| compound | symmetry | system | functional | remark | E_form [eV atom⁻¹] | measured |
|---|---|---|---|---|---|---|
| ordered Hf₀.₇₅Ti₀.₂₅O₂ | No. 115 | - | DFT-LDA | - | -3.80 | - |
| Al3InB2N6 | P1 | - | MS2 | doubtful: it includes the strain energy of another functional's geometry | -1.01 | - |
| AsNbO₆Pb₂ | No. 25 | - | MACE-MPA-0 (machine-learned potential) | - | -1.78 | - |
| AsMn | No. 62 | - | optB88-vdW | - | -0.24 | AsMn (kaneite, P63/mmc): formation enthalpy = -57.3 kJ/mol (single crystal, 298.15 K) |
| As₇Co₉Mg₅ | No. 174 | - | GGA-PBE | doubtful: it includes the strain energy of another functional's geometry | -0.22 | - |
| AlB₂Ga₃P₆ | No. 8 | - | r²SCAN | doubtful: it includes the strain energy of another functional's geometry | -0.36 | - |
| Ge2Ga2Se5 | P-3m1 | - | DFT-LDA | - | -0.36 | - |
| ClGa₂Sb | No. 166 | - | GGA-PBEsol | - | -0.21 | - |
| HfO₉Sr₃Zr₂ | No. 123 | - | SevenNet-l3i5 (machine-learned potential) | - | -3.25 | - |
| 10H-SZn | No. 186 | initial symmetry P63mc | DFT-LDA | doubtful: it includes the strain energy of another functional's geometry | -0.89 | SZn (cubic, F-43m): formation enthalpy = -205.2 kJ/mol, or -1.063 eV/atom (298 K) |
| Sr5Ge3H | I4/mcm | - | PBE+D3(BJ) | - | -0.61 | - |
| As₅Ga₂In₄P | No. 5 | - | GGA-PBE | doubtful: it includes the strain energy of another functional's geometry | -0.26 | - |
| AgCu2Bi | F-43m | - | RPBE | doubtful: it includes the strain energy of another functional's geometry | 0.33 | - |
| AlHf₂O₈V | No. 82 | - | GGA-PBE | - | -2.95 | - |
| CaCdGe | P-62m | - | LAK | doubtful: it includes the strain energy of another functional's geometry | -0.46 | - |
| MgCu2-type Al₂Sc | - | - | GGA-PBEsol | - | -0.49 | formation enthalpy = -141.6 kJ/mol (reaction calorimetry) |
| IrMoRu₅W | No. 38 | - | BLYP | doubtful: it includes the strain energy of another functional's geometry | -0.10 | - |
| GeNb₂Si₃W₂ | No. 25 | - | PET-OMAD-S (machine-learned potential) | - | -0.24 | - |
| PbSrZr2O6 | Cmmm | - | MACE-MPA-0 (machine-learned potential) | - | -2.99 | - |
| ordered Hf₀.₂₅Zr₀.₇₅O₂ | No. 121 | - | GGA-PBEsol | - | -3.57 | - |
| CaCl2 | - | sheet | GGA-PBE | - | -2.43 | - |
| Ruddlesden–Popper F₄K₂Ni | - | - | GGA-PBE | not the ground state | -2.33 | - |
| Al₂GeO₇Si | No. 8 | - | MACE-MPA-0 (machine-learned potential) | - | -2.71 | - |
| FeO₆Sr₂Ti | No. 123 | - | GGA-PBE | doubtful: it includes the strain energy of another functional's geometry | -2.55 | - |
| ordered Bi₂Te₀.₅Se₂.₅ | - | atomically thin sheet | r²SCAN | doubtful: it includes the strain energy of another functional's geometry | -0.40 | - |
| AgCuIn4 | I422 | - | GGA-PBEsol | - | -0.02 | - |
| As₂In₅PSb₂ | No. 8 | - | DFT-LDA | - | -0.15 | - |
| GePS₃ | No. 7 | - | r2SCAN+rVV10 | - | -0.36 | - |
| NiPtRu₃Si₅ | No. 99 | - | GGA-PBEsol | doubtful: it includes the strain energy of another functional's geometry | -0.53 | - |
| BiH₂NbO₆ | No. 148 | - | GGA-PBE | doubtful: it includes the strain energy of another functional's geometry | -1.23 | - |
| Ag₃AsSe₃ | No. 161 | - | PET-OMat-S+D3(BJ) (machine-learned potential) | doubtful: it relaxed to a cell whose proportions differ from the given one's by over 8% | -0.05 | formation enthalpy = -101.8 kJ/mol, or -0.1507 eV/atom (powder, 298 K, EMF with solid electrolyte) |
| Ag₃Na₃P₂ | No. 47 | - | GGA-PBEsol | - | 0.07 | - |